As measured, AgCuS (room-temperature orthorhombic (beta), Cmc21) has a band gap of 0.9 eV (optical diffuse reflectance).
Task: estimate the TASK result for AgCuS (Pnma).
Answer: computed VBM–CBM gap 0.84 eV

Task: estimate the HLE17 result for monoclinic ZrNb<sub>2</sub>Te<sub>6</sub> (C2/m, monoclinic).
Answer: computed VBM–CBM gap 0.00 eV

Task: estimate the hybrid DFT (HSE06) result for KSrBi (P63/mmc).
Answer: computed VBM–CBM gap 0.22 eV

Q: What does DFT-PBEsol give for the monoclinic GaAlTe<sub>3</sub>(010) surface (Cc, monoclinic) (6.3 Å thick)?
A: The computed VBM–CBM gap is 0.68 eV.

Q: What does hybrid DFT (HSE06) give for the (11-20) surface of Hf2TiVN4 (R-3m) (6.2 Å film)?
A: The computed VBM–CBM gap is 0.00 eV.

Q: What does hybrid DFT (HSE06) give for the (100) surface of La2OSe2 (Cmc21) (6.2 Å film)?
A: The computed VBM–CBM gap is 2.52 eV.

Q: What does HISS give for the tetragonal Zr<sub>2</sub>AuGe<sub>2</sub>(100) surface (P4/mbm, tetragonal) (3.4 Å thick)?
A: The computed VBM–CBM gap is 0.00 eV.

Q: What does mBEEF give for LiCaBi (Pnma)?
A: The computed VBM–CBM gap is 0.68 eV.

Task: estimate the DFT-PBEsol result for a film, in (110) orientation, of Zr<sub>4</sub>NS (~8 Å thick ({100} of the parent tetragonal lattice)).
Answer: computed VBM–CBM gap 0.00 eV

Q: What does HISS give for Mg4NiCu2 (R-3m)?
A: The computed VBM–CBM gap is 0.00 eV.

Q: What does DFT-PBEsol give for the tetragonal Hg<sub>2</sub>Zn<sub>3</sub>Te<sub>5</sub>(100) surface (I-4m2, tetragonal) (4.4 Å thick)?
A: The computed VBM–CBM gap is 1.48 eV.

Q: What does HSEsol give for Y3NiGa3Si2 (P-62m)?
A: The computed VBM–CBM gap is 0.00 eV.

Q: What does DFT-PBEsol give for triclinic SrAu<sub>2</sub>SnSeS<sub>3</sub> (P1, triclinic)?
A: The computed VBM–CBM gap is 0.70 eV.

Task: estimate the DFT-PBEsol result for the (100) surface of Ti2TaRu3 (Cmmm) (8.7 Å film).
Answer: computed VBM–CBM gap 0.00 eV

Task: estimate the hybrid DFT (HSE06) result for the (0001) surface of IrPd3As8 (R-3) (10.4 Å film).
Answer: computed VBM–CBM gap 0.00 eV

Q: What does hybrid DFT (HSE06) give for rhombohedral Ge<sub>9</sub>C (R3m, rhombohedral)?
A: The computed VBM–CBM gap is 0.00 eV.

Q: What does hybrid DFT (HSE06) give for a film, in (001) orientation, of Sc<sub>5</sub>Bi<sub>4</sub>Se (film thickness ~15 Å, plane indexed on the ordered lattice, In replacing the outermost Bi atoms)?
A: The computed VBM–CBM gap is 0.00 eV.

Task: estimate the hybrid DFT (HSE06) result for rhombohedral IrF<sub>3</sub> (R-3c, rhombohedral).
Answer: computed VBM–CBM gap 3.21 eV

Task: estimate the hybrid DFT (HSE06) result for a film, in (100) orientation, of ZrPd<sub>2</sub>Cu (approximately 8 Å in thickness, {110}-oriented in the parent tetragonal frame, silver in place of the outermost copper).
Answer: computed VBM–CBM gap 0.00 eV

Task: estimate the hybrid DFT (HSE06) result for a (11-20) film of Fe3CoNi (about 7 Å thick) (remark: not the ground state).
Answer: computed VBM–CBM gap 0.00 eV

Q: What does DFT-PBEsol give for NpPd2Ge2 (I4/mmm)?
A: The computed VBM–CBM gap is 0.00 eV.

Task: estimate the r²SCAN+rVV10 result for the orthorhombic Sc<sub>2</sub>Ga<sub>3</sub>AlN<sub>6</sub>(010) surface (Cmmm, orthorhombic) (12.8 Å thick).
Answer: computed VBM–CBM gap 0.84 eV

Q: What does DFT (r2SCAN) give for tetragonal CoNi<sub>3</sub>Ag<sub>2</sub>Al<sub>6</sub> (I4mm, tetragonal)?
A: The computed VBM–CBM gap is 0.00 eV.

Task: estimate the hybrid DFT (HSE06) result for HfPdSi (P-62m).
Answer: computed VBM–CBM gap 0.00 eV

Task: estimate the hybrid DFT (HSE06) result for an atomically thin sheet of orthorhombic YCuMnTe<sub>3</sub> (Cmcm, orthorhombic) (thickness of 2 layers) (remark: doubtful).
Answer: computed VBM–CBM gap 0.43 eV

Task: estimate the DFT (LDA) result for the trigonal Ti<sub>3</sub>TaGa<sub>2</sub>C<sub>2</sub>(11-20) surface (P3m1, trigonal) (7.6 Å thick).
Answer: computed VBM–CBM gap 0.00 eV

Q: What does evGW0@PBEsol give for monoclinic BaSrIn<sub>4</sub>O<sub>8</sub> (Pm, monoclinic)?
A: The computed VBM–CBM gap is 3.52 eV.

Q: What does DFT-PBEsol give for the monoclinic CaGeO<sub>3</sub>(001) surface (C2/c, monoclinic) (10.7 Å thick)?
A: The computed VBM–CBM gap is 2.85 eV.

Q: What does rev-vdW-DF2 give for a film, in (110) orientation, of Ta<sub>2</sub>WCu (thickness of about 9 Å, with substitution of the outermost Cu by Pt)?
A: The computed VBM–CBM gap is 0.00 eV.

Q: What does hybrid DFT (HSE06) give for the monoclinic La<sub>4</sub>Pd<sub>2</sub>Ag<sub>5</sub>(100) surface (P2/m, monoclinic) (22.1 Å thick)?
A: The computed VBM–CBM gap is 0.00 eV.

Task: estimate the DFT (r2SCAN) result for the orthorhombic CsGaBr<sub>4</sub>(100) surface (Pnma, orthorhombic) (18.2 Å thick).
Answer: computed VBM–CBM gap 3.97 eV

Task: estimate the hybrid DFT (HSE06) result for an atomically thin sheet of monoclinic V<sub>2</sub>MnBr<sub>6</sub> (C2/m, monoclinic) (thickness 1 layer) (remark: not the ground state).
Answer: computed VBM–CBM gap 3.51 eV